| Compound | Space group | System | Theory | Remark | Result | expt. |
|---|---|---|---|---|---|---|
| bcc niobium metal | - | - | PBEsol | - | volume 17.4 Å³ per atom | volume 17.98 Å³/atom (diffraction) |
| CuPt-ordered InP0.5As0.5 | - | (11-20) surface plane, t_film = 8.4 Å | PBEsol | - | surface energy 0.59 J/m² | - |
| NiO8ICl | R3, No. 146 | 2D slab, number of layers: 1 | LDA | doubtful | ionization energy 7.92 eV | - |
| lanthanum copper oxide (LaCuO2) | - | slab model of the (11-20) surface, ca. 8 Å thick, outermost lanthanum exchanged for indium | HSEsol | - | calculated smallest direct gap 2.707 eV | - |
| GdN | Fm-3m | (001) surface, 5.0 Å film | PBE | - | surface energy 0.80 J/m² | - |
| KNa4Ba | P-6m2 | - | MACE-MPA-0 (machine-learned potential) | - | bulk modulus 7 GPa | - |
| ordered Mg0.25Cd0.75O | Pm, No. 6 | - | WC | doubtful: the gap is so narrow that the bands may be inverted | electron effective mass 0.09 electron masses | - |
| Ta2Nb3N5 | P-6m2 | neutral Nb vacancy (site 2 of 2), 40-atom cell | AM05 | - | density of states within about 0.4 eV of the Fermi level 0.226 states/eV per atom | - |
| rutile hafnium dioxide | - | (001) surface plane, t_film = 6.4 Å | PBE | - | ionization energy 6.41 eV | - |
| NbMoCN | P3m1, No. 156 | Sb-on-Mo substitution, with 25% antimony | SCAN | - | density of states within about 0.4 eV of the Fermi level 0.415 states/eV per atom | - |
| yttrium gold germanide (YAuGe) | Cmc2_1, No. 36 | Hf-on-Y substitution, substitution level 1/8 | r²SCAN | - | density of states within about 0.4 eV of the Fermi level 0.254 states/eV per atom | - |
| CoNiSi4 | I41/amd | (110) surface, 7.5 Å film | PBEsol | - | work function 5.05 eV | - |
| iridium platinum palladium silicide (Ir2PtPdSi4) | Pm, No. 6 | - | PET-OMat-S (machine-learned potential) | - | volume 14.8 Å³ per atom | - |
| hexagonal molybdenum(IV) telluride | - | 2D slab, number of layers: 1 | HSE06@PBE | - | calculated band gap 1.66 eV | MoTe2 (P63/mmc): optical gap 1.1 eV (nanostructure, 1 layer, absorption spectrum) |
| GaInO3 | R-3 | - | r²SCAN | - | bulk modulus 202 GPa | - |
| W2MoSi6 | Fmmm | - | rVV10 | doubtful | density of states within about 0.2 eV of the Fermi level 0.081 states/eV per atom | - |